Crystal	Space group	Case	Functional	Remark	Result	observed
CsRb5Cl2Br4	C2/m	-	vdW-DF2	-	hole eff. mass (directional harmonic avg.) 1.750 mₑ; mixing energy relative to Cs3ClBr2 and Rb3ClBr2 in the Immm structure 2.832 meV per atom	-
CsKGeCl6	F-43m	-	r²SCAN+D3(BJ)-ATM	-	average volume per atom 27.7 A^3/atom	-
ordered AlP0.4As0.6	I-4m2, No. 119	-	GFN1-xTB (tight binding)	-	compression modulus 69 GPa	-
ordered Hf0.75Ti0.25O2	P-43m, No. 215	-	r²SCAN	-	Poisson's ratio (Voigt–Reuss–Hill average) 0.398; polycrystalline P-wave velocity 5.868 km s⁻¹; aggregate shear-wave velocity V_S 2.419 km s⁻¹; elastic Debye temperature θ_D 371.0 K	-
Ag1 Br1 I2 Sr1	C2, No. 5	-	PBEsol+D3(BJ)	-	ΔE_f -1.55 eV per atom	-
Ir1 Nb1 Ti2	Ama2, No. 40	-	PET-OMAD-S (machine-learned potential)	-	lowest optical-branch frequency at the BZ center (negative for an imaginary mode) 115.0 1/cm	-
Be1 Cd2 Te3	P3m1, No. 156	-	M06-SX	-	computed electronic band gap 2.00 eV	-
bismuth oxyselenide (Bi2O2Se)	I4/mmm, No. 139	uniaxial strain ε = +0.5% along [100]	GGA-PBEsol	-	E(ε) − E(0) 0.170 meV per atom; applied uniaxial stress (σ > 0 for tension) 0.602 GPa	-
Ni3 Ru1 Si8	Pm-3m, No. 221	(001) biaxial strain, ε = +2.4%	GGA-PBEsol	-	electrical resistivity at 300 K 13.9 μΩ-cm	-
Mo1 Rh1 V6	Cmmm, No. 65	-	r²SCAN	-	electronic DOS in a window of about ±0.2 eV centered on the Fermi energy 0.844 states/eV per atom	-
MoCoAl5	P4/mmm	-	PET-OMat-S (machine-learned potential)	-	lowest optical-branch frequency at the BZ center (negative for an imaginary mode) 166.7 1/cm	-
Rh1 Te1 Y1	F-43m, No. 216	-	PBEsol on HSE06 bands + SOC	-	one-third of the trace of the electron mobility tensor at 300 K 723.5 cm²/Vs; mean mobility of electrons parallel to the strained plane at T = 300 K 723.5 cm²/Vs; electron mobility perpendicular to the strained plane at 300 K 723.5 cm²/Vs; hole mobility μ_h at 300 K (averaged over directions) 854.7 cm²/Vs; in-plane averaged hole mobility μ_h (strained plane, T = 300 K) 854.7 cm²/Vs; hole mobility μ_h normal to the plane of strain at 300 K 854.7 cm²/Vs	-
Ag1 Mg1 Zr1	P4/nmm, No. 129	-	r²SCAN+SOC	-	average volume per atom 20.4 A^3/atom	-
Au2 Cr1 O2	P-3m1, No. 164	(0001) biaxial strain, ε = -1%	LDA	doubtful	electronic DOS in a window of about ±0.2 eV centered on the Fermi energy 0.526 states/eV per atom	-
Bi1 O6 Sb1 Zn2	R-3, No. 148	-	GGA-PBEsol	without LO-TO splitting	highest-frequency Γ mode without LO–TO splitting 633 1/cm	-
Ni1 Ru1 Sc1 Zn1	Pmmm, No. 47	-	optPBE-vdW	-	ΔE_f -0.40 eV per atom	-
LuSc3N2O3	Cm	-	SevenNet-l3i5 (machine-learned potential)	-	aggregate shear-wave velocity V_S 3.439 km s⁻¹; elastic Debye temperature θ_D 484.6 K	-
Ag1 La2 Pt1 Zn4	Amm2, No. 38	-	r²SCAN	-	electron-phonon interaction constant lambda 0.556; conduction-electron mean free path at 300 K 3.848 nm	-
ordered Na0.5Cs0.5SrCl3	R3, No. 146	in the NaSr2TlCl6 lattice	HSE	-	computed direct gap E_g,dir 6.517 eV	-
GaAl2N3	P-3m1	-	HSE	-	computed electronic band gap 4.30 eV	GaAl2N3 (alloy, P63mc): band gap = 4.87 eV (film, optical transmittance and reflectance)
Be3 O5 Zn2	R3m, No. 160	-	GGA-PBEsol	-	electron effective mass m* 0.50 mₑ	-
Sc2Se3	P-3m1	on the lattice of Sc2S3	r²SCAN+D3(BJ)	-	average nearest-neighbor distance 2.590 angstrom; mean radius of the first coordination shell around the selenium site 2.652 angstrom	-
tetragonal yttrium oxide fluoride	-	sheared by +1.5% between the [110] and [001] axes	HSE06+BSE	-	E_b^exc of the direct-exciton ground state 1.002 eV; spectral position of the lowest-energy bright exciton 6.121 eV; 589 nm refractive index with excitonic contributions included 1.894	unstrained YOF (tetragonal, P4/nmm): refractive index = 1.728 (at 589 nm, middle principal value)
Al5 As4 N1	Imm2, No. 44	-	GGA-PBEsol	-	average volume per atom 19.7 A^3/atom	-